Simulation summary

Compound, Symmetry, System, Method, Remark, Result, measured
Al1 Au1 O2, "P6₃/mmc, #194", temperature: 300, "Boltzmann equation in PET-MAD, on a structure that the potential relaxed and DFT didn't", -, "isotropic average of the lattice thermal conductivity κ_l at 300 K from MLP-based BTE calculations 43.01 W/m-K; maximum directional lattice thermal conductivity κ_lat at T = 300 K (BTE with MLIP force constants) 43.58 W/m-K; lowest directional lattice thermal conductivity at 300 K from the Boltzmann transport equation with a machine-learning interatomic potential 41.88 W/m-K; ratio of κ_L along the most conductive direction to that along the least conductive at 300 K (Boltzmann transport, ML interatomic potential) 1.04; average lattice thermal conductivity without isotope scattering at 300 K from the Boltzmann transport equation with a machine-learned interatomic potential 43.05 W/m-K; average phonon broadening relative to mode frequency at 300 K from the BTE with a machine-learning force field 0.76 %", -
Cd1 S1, "F-43m, #216", temperature: 300, "Boltzmann equation in PET-MAD, on a structure that the potential relaxed and DFT didn't", -, "isotropic average of the lattice thermal conductivity κ_l at 300 K from MLP-based BTE calculations 13.66 W/m-K; maximum directional lattice thermal conductivity κ_lat at T = 300 K (BTE with MLIP force constants) 13.66 W/m-K; lowest directional lattice thermal conductivity at 300 K from the Boltzmann transport equation with a machine-learning interatomic potential 13.66 W/m-K; ratio of κ_L along the most conductive direction to that along the least conductive at 300 K (Boltzmann transport, ML interatomic potential) 1.00; average lattice thermal conductivity without isotope scattering at 300 K from the Boltzmann transport equation with a machine-learned interatomic potential 14.34 W/m-K; average phonon broadening relative to mode frequency at 300 K from the BTE with a machine-learning force field 1.02 %", Cd1 S1 (P63mc): thermal conductivity = 0.2 W/(cm K) (300 K)
Na1 O2 V1, "R-3m, #166", temperature: 300, "Boltzmann equation in PET-OMat, on a structure that the potential relaxed and DFT didn't", -, "isotropic average of the lattice thermal conductivity κ_l at 300 K from MLP-based BTE calculations 9.83 W/m-K; maximum directional lattice thermal conductivity κ_lat at T = 300 K (BTE with MLIP force constants) 11.79 W/m-K; lowest directional lattice thermal conductivity at 300 K from the Boltzmann transport equation with a machine-learning interatomic potential 5.89 W/m-K; ratio of κ_L along the most conductive direction to that along the least conductive at 300 K (Boltzmann transport, ML interatomic potential) 2.00; average lattice thermal conductivity without isotope scattering at 300 K from the Boltzmann transport equation with a machine-learned interatomic potential 9.83 W/m-K; average phonon broadening relative to mode frequency at 300 K from the BTE with a machine-learning force field 2.39 %", -
MgRh2TiO6, R3, temperature: 300, "Boltzmann equation in PET-MAD, on a structure that the potential relaxed and DFT didn't", -, "isotropic average of the lattice thermal conductivity κ_l at 300 K from MLP-based BTE calculations 15.85 W/m-K; maximum directional lattice thermal conductivity κ_lat at T = 300 K (BTE with MLIP force constants) 17.62 W/m-K; lowest directional lattice thermal conductivity at 300 K from the Boltzmann transport equation with a machine-learning interatomic potential 14.96 W/m-K; ratio of κ_L along the most conductive direction to that along the least conductive at 300 K (Boltzmann transport, ML interatomic potential) 1.18; average lattice thermal conductivity without isotope scattering at 300 K from the Boltzmann transport equation with a machine-learned interatomic potential 15.90 W/m-K; average phonon broadening relative to mode frequency at 300 K from the BTE with a machine-learning force field 1.33 %", -
Cd1 Pb1 Te2, "P-42₁m, #113", temperature: 300, "Boltzmann equation in PET-MAD, on a structure that the potential relaxed and DFT didn't", -, "isotropic average of the lattice thermal conductivity κ_l at 300 K from MLP-based BTE calculations 0.68 W/m-K; maximum directional lattice thermal conductivity κ_lat at T = 300 K (BTE with MLIP force constants) 0.77 W/m-K; lowest directional lattice thermal conductivity at 300 K from the Boltzmann transport equation with a machine-learning interatomic potential 0.50 W/m-K; ratio of κ_L along the most conductive direction to that along the least conductive at 300 K (Boltzmann transport, ML interatomic potential) 1.54; average lattice thermal conductivity without isotope scattering at 300 K from the Boltzmann transport equation with a machine-learned interatomic potential 0.68 W/m-K; average phonon broadening relative to mode frequency at 300 K from the BTE with a machine-learning force field 6.33 %", -
Ge1 Mg1 O6 Te1, "P4₂nm, #102", temperature: 300, "Boltzmann equation in PET-MAD, on a structure that the potential relaxed and DFT didn't", -, "isotropic average of the lattice thermal conductivity κ_l at 300 K from MLP-based BTE calculations 24.04 W/m-K; maximum directional lattice thermal conductivity κ_lat at T = 300 K (BTE with MLIP force constants) 27.66 W/m-K; lowest directional lattice thermal conductivity at 300 K from the Boltzmann transport equation with a machine-learning interatomic potential 22.23 W/m-K; ratio of κ_L along the most conductive direction to that along the least conductive at 300 K (Boltzmann transport, ML interatomic potential) 1.24; average lattice thermal conductivity without isotope scattering at 300 K from the Boltzmann transport equation with a machine-learned interatomic potential 24.84 W/m-K; average phonon broadening relative to mode frequency at 300 K from the BTE with a machine-learning force field 0.84 %", -
rhombohedral LaAlO₃, "R-3c, #167", temperature: 300, "Boltzmann equation in PET-MAD, on a structure that the potential relaxed and DFT didn't", -, "isotropic average of the lattice thermal conductivity κ_l at 300 K from MLP-based BTE calculations 12.14 W/m-K; maximum directional lattice thermal conductivity κ_lat at T = 300 K (BTE with MLIP force constants) 13.12 W/m-K; lowest directional lattice thermal conductivity at 300 K from the Boltzmann transport equation with a machine-learning interatomic potential 11.65 W/m-K; ratio of κ_L along the most conductive direction to that along the least conductive at 300 K (Boltzmann transport, ML interatomic potential) 1.13; average lattice thermal conductivity without isotope scattering at 300 K from the Boltzmann transport equation with a machine-learned interatomic potential 12.15 W/m-K; average phonon broadening relative to mode frequency at 300 K from the BTE with a machine-learning force field 2.10 %", "thermal conductivity = 11.5 W/(m K) (295 K, dc heated bar)"
Al1 La1 O6 Te1, "P312, #149", temperature: 300, "Boltzmann equation in PET-MAD, on a structure that the potential relaxed and DFT didn't", -, "isotropic average of the lattice thermal conductivity κ_l at 300 K from MLP-based BTE calculations 8.46 W/m-K; maximum directional lattice thermal conductivity κ_lat at T = 300 K (BTE with MLIP force constants) 8.70 W/m-K; lowest directional lattice thermal conductivity at 300 K from the Boltzmann transport equation with a machine-learning interatomic potential 7.97 W/m-K; ratio of κ_L along the most conductive direction to that along the least conductive at 300 K (Boltzmann transport, ML interatomic potential) 1.09; average lattice thermal conductivity without isotope scattering at 300 K from the Boltzmann transport equation with a machine-learned interatomic potential 8.50 W/m-K; average phonon broadening relative to mode frequency at 300 K from the BTE with a machine-learning force field 1.14 %", -
Cs2 Ge1 O3, "Cmce, #64", temperature: 300, "Boltzmann equation in PET-MAD, on a structure that the potential relaxed and DFT didn't", -, "isotropic average of the lattice thermal conductivity κ_l at 300 K from MLP-based BTE calculations 0.89 W/m-K; maximum directional lattice thermal conductivity κ_lat at T = 300 K (BTE with MLIP force constants) 1.39 W/m-K; lowest directional lattice thermal conductivity at 300 K from the Boltzmann transport equation with a machine-learning interatomic potential 0.59 W/m-K; ratio of κ_L along the most conductive direction to that along the least conductive at 300 K (Boltzmann transport, ML interatomic potential) 2.35; average lattice thermal conductivity without isotope scattering at 300 K from the Boltzmann transport equation with a machine-learned interatomic potential 0.89 W/m-K; average phonon broadening relative to mode frequency at 300 K from the BTE with a machine-learning force field 5.17 %", -
NiCo2As2O8, C2/m, temperature: 300, "Boltzmann equation in PET-OMat, on a structure that the potential relaxed and DFT didn't", -, "isotropic average of the lattice thermal conductivity κ_l at 300 K from MLP-based BTE calculations 8.56 W/m-K; maximum directional lattice thermal conductivity κ_lat at T = 300 K (BTE with MLIP force constants) 9.36 W/m-K; lowest directional lattice thermal conductivity at 300 K from the Boltzmann transport equation with a machine-learning interatomic potential 8.15 W/m-K; ratio of κ_L along the most conductive direction to that along the least conductive at 300 K (Boltzmann transport, ML interatomic potential) 1.15; average lattice thermal conductivity without isotope scattering at 300 K from the Boltzmann transport equation with a machine-learned interatomic potential 8.59 W/m-K; average phonon broadening relative to mode frequency at 300 K from the BTE with a machine-learning force field 1.72 %", -
Cu2 Mn2 S3, "Cmc2₁, #36", temperature: 300, "Boltzmann equation in PET-OMat, on a structure that the potential relaxed and DFT didn't", -, "isotropic average of the lattice thermal conductivity κ_l at 300 K from MLP-based BTE calculations 1.93 W/m-K; maximum directional lattice thermal conductivity κ_lat at T = 300 K (BTE with MLIP force constants) 2.24 W/m-K; lowest directional lattice thermal conductivity at 300 K from the Boltzmann transport equation with a machine-learning interatomic potential 1.36 W/m-K; ratio of κ_L along the most conductive direction to that along the least conductive at 300 K (Boltzmann transport, ML interatomic potential) 1.64; average lattice thermal conductivity without isotope scattering at 300 K from the Boltzmann transport equation with a machine-learned interatomic potential 1.93 W/m-K; average phonon broadening relative to mode frequency at 300 K from the BTE with a machine-learning force field 4.50 %", -
Tl2AgAl3Si3O12, Cc, temperature: 300, "Boltzmann equation in PET-MAD, on a structure that the potential relaxed and DFT didn't", -, "isotropic average of the lattice thermal conductivity κ_l at 300 K from MLP-based BTE calculations 1.04 W/m-K; maximum directional lattice thermal conductivity κ_lat at T = 300 K (BTE with MLIP force constants) 1.16 W/m-K; lowest directional lattice thermal conductivity at 300 K from the Boltzmann transport equation with a machine-learning interatomic potential 0.98 W/m-K; ratio of κ_L along the most conductive direction to that along the least conductive at 300 K (Boltzmann transport, ML interatomic potential) 1.19; average lattice thermal conductivity without isotope scattering at 300 K from the Boltzmann transport equation with a machine-learned interatomic potential 1.05 W/m-K; average phonon broadening relative to mode frequency at 300 K from the BTE with a machine-learning force field 4.36 %", -
Hg1 Ni3 O8 Te2, "R-3m, #166", temperature: 300, "Boltzmann equation in PET-OMat, on a structure that the potential relaxed and DFT didn't", without scattering by spins, "isotropic average of the lattice thermal conductivity κ_l at 300 K from MLP-based BTE calculations 4.90 W/m-K; maximum directional lattice thermal conductivity κ_lat at T = 300 K (BTE with MLIP force constants) 5.24 W/m-K; lowest directional lattice thermal conductivity at 300 K from the Boltzmann transport equation with a machine-learning interatomic potential 4.22 W/m-K; ratio of κ_L along the most conductive direction to that along the least conductive at 300 K (Boltzmann transport, ML interatomic potential) 1.24; average lattice thermal conductivity without isotope scattering at 300 K from the Boltzmann transport equation with a machine-learned interatomic potential 4.98 W/m-K; 300 K lattice thermal conductivity (LTC) along a from the Peierls–Boltzmann equation using a machine-learned potential 5.24 W/m-K", -
LuCu6Sc2In3O12, P-31m, "temperature: 300, grain: 50", "Boltzmann equation in PET-MAD, on a structure that the potential relaxed and DFT didn't", -, "isotropic average of the lattice thermal conductivity κ_l at 300 K from MLP-based BTE calculations 10.29 W/m-K; maximum directional lattice thermal conductivity κ_lat at T = 300 K (BTE with MLIP force constants) 10.77 W/m-K; lowest directional lattice thermal conductivity at 300 K from the Boltzmann transport equation with a machine-learning interatomic potential 9.35 W/m-K; ratio of κ_L along the most conductive direction to that along the least conductive at 300 K (Boltzmann transport, ML interatomic potential) 1.15; average lattice thermal conductivity without isotope scattering at 300 K from the Boltzmann transport equation with a machine-learned interatomic potential 10.43 W/m-K; average phonon broadening relative to mode frequency at 300 K from the BTE with a machine-learning force field 1.45 %", -
Al3 Cu1 K2 Te6, "C2/c, #15", temperature: 300, "Boltzmann equation in PET-MAD, on a structure that the potential relaxed and DFT didn't", -, "isotropic average of the lattice thermal conductivity κ_l at 300 K from MLP-based BTE calculations 0.39 W/m-K; maximum directional lattice thermal conductivity κ_lat at T = 300 K (BTE with MLIP force constants) 0.49 W/m-K; lowest directional lattice thermal conductivity at 300 K from the Boltzmann transport equation with a machine-learning interatomic potential 0.25 W/m-K; ratio of κ_L along the most conductive direction to that along the least conductive at 300 K (Boltzmann transport, ML interatomic potential) 1.97; average lattice thermal conductivity without isotope scattering at 300 K from the Boltzmann transport equation with a machine-learned interatomic potential 0.39 W/m-K; average phonon broadening relative to mode frequency at 300 K from the BTE with a machine-learning force field 4.94 %", -
Rb6Zn3V4S16, I-43d, temperature: 300, "Boltzmann equation in PET-MAD, on a structure that the potential relaxed and DFT didn't", -, "isotropic average of the lattice thermal conductivity κ_l at 300 K from MLP-based BTE calculations 0.55 W/m-K; maximum directional lattice thermal conductivity κ_lat at T = 300 K (BTE with MLIP force constants) 0.55 W/m-K; lowest directional lattice thermal conductivity at 300 K from the Boltzmann transport equation with a machine-learning interatomic potential 0.55 W/m-K; ratio of κ_L along the most conductive direction to that along the least conductive at 300 K (Boltzmann transport, ML interatomic potential) 1.00; average lattice thermal conductivity without isotope scattering at 300 K from the Boltzmann transport equation with a machine-learned interatomic potential 0.56 W/m-K; average phonon broadening relative to mode frequency at 300 K from the BTE with a machine-learning force field 5.57 %", -
Be3 N4 W1, "P-43m, #215", temperature: 300, "Boltzmann equation in PET-MAD, on a structure that the potential relaxed and DFT didn't", -, "isotropic average of the lattice thermal conductivity κ_l at 300 K from MLP-based BTE calculations 57.94 W/m-K; maximum directional lattice thermal conductivity κ_lat at T = 300 K (BTE with MLIP force constants) 57.94 W/m-K; lowest directional lattice thermal conductivity at 300 K from the Boltzmann transport equation with a machine-learning interatomic potential 57.94 W/m-K; ratio of κ_L along the most conductive direction to that along the least conductive at 300 K (Boltzmann transport, ML interatomic potential) 1.00; average lattice thermal conductivity without isotope scattering at 300 K from the Boltzmann transport equation with a machine-learned interatomic potential 59.96 W/m-K; average phonon broadening relative to mode frequency at 300 K from the BTE with a machine-learning force field 0.41 %", -
GaAs, F-43m, temperature: 300, "Boltzmann equation in PET-MAD, on a structure that the potential relaxed and DFT didn't", -, "isotropic average of the lattice thermal conductivity κ_l at 300 K from MLP-based BTE calculations 36.52 W/m-K; maximum directional lattice thermal conductivity κ_lat at T = 300 K (BTE with MLIP force constants) 36.52 W/m-K; lowest directional lattice thermal conductivity at 300 K from the Boltzmann transport equation with a machine-learning interatomic potential 36.52 W/m-K; ratio of κ_L along the most conductive direction to that along the least conductive at 300 K (Boltzmann transport, ML interatomic potential) 1.00; average lattice thermal conductivity without isotope scattering at 300 K from the Boltzmann transport equation with a machine-learned interatomic potential 37.29 W/m-K; average phonon broadening relative to mode frequency at 300 K from the BTE with a machine-learning force field 0.52 %", thermal conductivity = 46 W/(m K) (typical value)
Cu3 Ta1 Te4, "P-43m, #215", temperature: 300, "Boltzmann equation in PET-MAD, on a structure that the potential relaxed and DFT didn't", -, "isotropic average of the lattice thermal conductivity κ_l at 300 K from MLP-based BTE calculations 5.75 W/m-K; maximum directional lattice thermal conductivity κ_lat at T = 300 K (BTE with MLIP force constants) 5.75 W/m-K; lowest directional lattice thermal conductivity at 300 K from the Boltzmann transport equation with a machine-learning interatomic potential 5.75 W/m-K; ratio of κ_L along the most conductive direction to that along the least conductive at 300 K (Boltzmann transport, ML interatomic potential) 1.00; average lattice thermal conductivity without isotope scattering at 300 K from the Boltzmann transport equation with a machine-learned interatomic potential 5.83 W/m-K; average phonon broadening relative to mode frequency at 300 K from the BTE with a machine-learning force field 1.35 %", -
B1 Cr1 O3, "R-3c, #167", temperature: 300, "Boltzmann equation in PET-OMat, on a structure that the potential relaxed and DFT didn't", -, "isotropic average of the lattice thermal conductivity κ_l at 300 K from MLP-based BTE calculations 49.17 W/m-K; maximum directional lattice thermal conductivity κ_lat at T = 300 K (BTE with MLIP force constants) 49.57 W/m-K; lowest directional lattice thermal conductivity at 300 K from the Boltzmann transport equation with a machine-learning interatomic potential 48.39 W/m-K; ratio of κ_L along the most conductive direction to that along the least conductive at 300 K (Boltzmann transport, ML interatomic potential) 1.02; average lattice thermal conductivity without isotope scattering at 300 K from the Boltzmann transport equation with a machine-learned interatomic potential 50.26 W/m-K; average phonon broadening relative to mode frequency at 300 K from the BTE with a machine-learning force field 0.51 %", -
Mg2 O4 Sn1, "Fd-3m, #227", temperature: 300, "Boltzmann equation in PET-MAD, on a structure that the potential relaxed and DFT didn't", -, "isotropic average of the lattice thermal conductivity κ_l at 300 K from MLP-based BTE calculations 24.03 W/m-K; maximum directional lattice thermal conductivity κ_lat at T = 300 K (BTE with MLIP force constants) 24.03 W/m-K; lowest directional lattice thermal conductivity at 300 K from the Boltzmann transport equation with a machine-learning interatomic potential 24.03 W/m-K; ratio of κ_L along the most conductive direction to that along the least conductive at 300 K (Boltzmann transport, ML interatomic potential) 1.00; average lattice thermal conductivity without isotope scattering at 300 K from the Boltzmann transport equation with a machine-learned interatomic potential 25.08 W/m-K; average phonon broadening relative to mode frequency at 300 K from the BTE with a machine-learning force field 1.22 %", -
Cd1 P2 Sn1, "P-4m2, #115", temperature: 300, "Boltzmann equation in PET-MAD, on a structure that the potential relaxed and DFT didn't", -, "isotropic average of the lattice thermal conductivity κ_l at 300 K from MLP-based BTE calculations 20.91 W/m-K; maximum directional lattice thermal conductivity κ_lat at T = 300 K (BTE with MLIP force constants) 21.31 W/m-K; lowest directional lattice thermal conductivity at 300 K from the Boltzmann transport equation with a machine-learning interatomic potential 20.13 W/m-K; ratio of κ_L along the most conductive direction to that along the least conductive at 300 K (Boltzmann transport, ML interatomic potential) 1.06; average lattice thermal conductivity without isotope scattering at 300 K from the Boltzmann transport equation with a machine-learned interatomic potential 22.39 W/m-K; average phonon broadening relative to mode frequency at 300 K from the BTE with a machine-learning force field 0.46 %", "Cd1 P2 Sn1 (chalcopyrite, I-42d): thermal conductivity = 14 W/(m K) (300 K)"
Cu3 Ge2 Na1 O6, "P6₃/mcm, #193", temperature: 300, "Boltzmann equation in PET-MAD, on a structure that the potential relaxed and DFT didn't", -, "isotropic average of the lattice thermal conductivity κ_l at 300 K from MLP-based BTE calculations 12.85 W/m-K; maximum directional lattice thermal conductivity κ_lat at T = 300 K (BTE with MLIP force constants) 18.71 W/m-K; lowest directional lattice thermal conductivity at 300 K from the Boltzmann transport equation with a machine-learning interatomic potential 9.93 W/m-K; ratio of κ_L along the most conductive direction to that along the least conductive at 300 K (Boltzmann transport, ML interatomic potential) 1.88; average lattice thermal conductivity without isotope scattering at 300 K from the Boltzmann transport equation with a machine-learned interatomic potential 13.61 W/m-K; average phonon broadening relative to mode frequency at 300 K from the BTE with a machine-learning force field 1.70 %", -
Zr2Co2SnTe, P-4m2, temperature: 300, "Boltzmann equation in PET-MAD, on a structure that the potential relaxed and DFT didn't", -, "isotropic average of the lattice thermal conductivity κ_l at 300 K from MLP-based BTE calculations 15.90 W/m-K; maximum directional lattice thermal conductivity κ_lat at T = 300 K (BTE with MLIP force constants) 16.08 W/m-K; lowest directional lattice thermal conductivity at 300 K from the Boltzmann transport equation with a machine-learning interatomic potential 15.81 W/m-K; ratio of κ_L along the most conductive direction to that along the least conductive at 300 K (Boltzmann transport, ML interatomic potential) 1.02; average lattice thermal conductivity without isotope scattering at 300 K from the Boltzmann transport equation with a machine-learned interatomic potential 16.78 W/m-K; average phonon broadening relative to mode frequency at 300 K from the BTE with a machine-learning force field 0.62 %", -